Computed values

PBE predicts that PbAuI7 (space group C2/c) has a V/N of 96.4 Å³/atom. r2SCAN predicts that BaTaPN4 (space group I-4) has a V/N of 17.8 Å³/atom. r2SCAN+U predicts that Na$_{3}$Co$_{5}$F$_{16}$ (space group P$\bar{1}$) has a V/N of 12.2 Å³/atom. r2SCAN gives Rb$_{2}$MnCl$_{4}$ (space group Pbam) a V/N of 29.8 Å³/atom. Measurements on Rb2MnCl4 (I4/mmm) find a volume of 29.40 Å³/atom (diffraction). r2SCAN+rVV10 predicts that Eu(OH)3 (space group P21/m) has a V/N of 9.2 Å³/atom. r2SCANh predicts that BaSn(BO$_{3}$)$_{2}$ (space group R$\bar{3}$) has a V/N of 12.8 Å³/atom. r2SCAN gives TlS (space group Pna2$_{1}$) a V/N of 29.3 Å³/atom. Measurements on TlS (I4/mcm) find a volume of 25.76 Å³/atom (diffraction). PBE gives Ag2PdTaSe4 (space group I-42m) a V/N of 26.3 Å³/atom. r2SCAN+rVV10 gives Tl$_{2}$Ni$_{2}$BrCl$_{5}$ (space group P4/mmm) a V/N of 22.5 Å³/atom. r2SCAN+rVV10 predicts that Li$_{4}$Mn$_{3}$CrO$_{8}$ (space group R$\bar{3}$m) has a V/N of 8.8 Å³/atom. r2SCAN gives Zr$_{2}$OsPt (space group Cmcm) (non-spin-polarized) a V/N of 18.4 Å³/atom. r2SCAN+rVV10 predicts that K8Li8Cd3S11 (space group I-4m2) has a V/N of 21.9 Å³/atom. r2SCAN gives LiAuSb (space group F-43m) a V/N of 21.6 Å³/atom. PBE predicts that ThIr$_{2}$As$_{2}$ (space group P4/nmm) has a V/N of 18.7 Å³/atom. r2SCAN+D3 gives Zr$_{2}$CuH$_{2}$ (space group I4/mmm) a V/N of 12.3 Å³/atom. r2SCAN+rVV10 gives Cs$_{2}$TiS$_{6}$ (space group C2/c) a V/N of 28.4 Å³/atom. r2SCAN+U gives FeIF (space group P4$_{2}$/mmc) a V/N of 22.0 Å³/atom. r2SCAN+D4 gives (S$_{2}$N$_{2}$)(SF$_{2}$)$_{2}$ (space group C2/m) a V/N of 20.0 Å³/atom. r2SCAN predicts that Pb$_{2}$AlSbO$_{6}$ (space group Fm$\bar{3}$m) has a V/N of 12.0 Å³/atom. PBE0 gives rock-salt AgF (space group Fm-3m) a V/N of 15.6 Å³/atom. In the lab, it shows a volume of 14.89 Å³/atom (diffraction). PBE predicts that MgMnTe$_{2}$ (space group I$\bar{4}$2d) has a V/N of 32.7 Å³/atom. HSEsol gives TlBaPO$_{4}$ (space group Pnma) a V/N of 16.6 Å³/atom. r2SCAN gives SrMgFeH5 (space group I4/mmm) a V/N of 10.0 Å³/atom. r2SCAN+U gives Cs$_{2}$AgFeF$_{6}$ (space group R$\bar{3}$m) a V/N of 18.3 Å³/atom. r2SCAN+D4 gives BiHg$_{3}$Br$_{3}$ (space group P31m) a V/N of 32.0 Å³/atom. r2SCAN predicts that Cu$_{3}$Rh$_{4}$O$_{8}$ (space group R$\bar{3}$m) has a V/N of 12.5 Å³/atom. r2SCAN predicts that LiBeBN$_{2}$ (space group P3m1) has a V/N of 6.7 Å³/atom. r2SCAN gives KZnN (space group Cmcm) a V/N of 24.5 Å³/atom. PBE gives PbSeO$_{3}$ (space group Pc) a V/N of 17.3 Å³/atom. Experiment gives PbSeO3 (P21/m) a volume of 16.00 Å³/atom (diffraction). r2SCAN+rVV10 predicts that NdMg4Te5 (space group P-6m2) has a V/N of 27.2 Å³/atom. optB86b-vdW predicts that K$_{2}$Au$_{2}$P$_{2}$Se$_{6}$ (space group C2/m) has a V/N of 26.8 Å³/atom. r2SCAN predicts that Cr$_{3}$TiTe$_{6}$ (space group P$\bar{3}$1c) has a V/N of 26.0 Å³/atom.